Simulation summary

compound; space group; system; method; remark; result; lab value
ordered Cs₀.₅Rb₀.₅PbCl₃; P4/mmm; -; GGA-PBE; -; mean electron effective mass 0.28 electron masses; -
ordered Sn₀.₅Ge₀.₅; P6₃mc; -; GGA-PBEsol; doubtful: it includes the strain energy of another functional's geometry; energy relative to the R-3m structure -46.48 meV/atom; -
cubic LaNiO₃; -; -; MACE-MPA-0 (machine-learned potential); -; volume 11.7 Å³ per atom; LaNiO3 (R-3c): volume = 11.25 Å³/atom (diffraction)
TiMoN₂; P3̄m1; -; LDA; doubtful; density of states within about 0.2 eV of the Fermi level 0.260 states/eV per atom; -
Ag₃Zn₃CdSn; Pmm2; -; GGA-PBEsol; doubtful; density of states within about 0.2 eV of the Fermi level 0.277 states/eV per atom; -
corundum-type Lu₂S₃; -; -; rSCAN; -; theoretical band gap 2.80 eV; band gap = 3.18 eV (corundum)
BiTeI; -; two-dimensional (2D) nanosheet; r²SCAN; -; lowest optical phonon at the zone centre (negative if imaginary) 59.85 cm⁻¹; -
WGeSi; I4mm; (001) biaxial strain, ε = +1%; GGA-PBE; -; volume 14.8 Å³ per atom; -
Ge₂Y₂Te₅; P3̄m1; -; LDA; -; hole mass (harmonic mean over directions) 0.583 m_e; -
ScTi₃N₄; Pm3̄m; -; GFN1-xTB (tight binding); -; volume 9.3 Å³ per atom; -
InGaAl2O6; Cm; -1% biaxial strain in the (010) plane; SevenNet-0 (machine-learned potential); -; lowest optical phonon at the zone centre (negative if imaginary) 92.40 cm⁻¹; -
Mn₃CoNi₈; Pmmm; -; GGA-PBEsol; -; "density of states within about 0.4 eV of the Fermi level 1.118 states/eV per atom; spin polarisation near the Fermi level 14.25 %; largest spin moment on one atom 3.082 μB"; -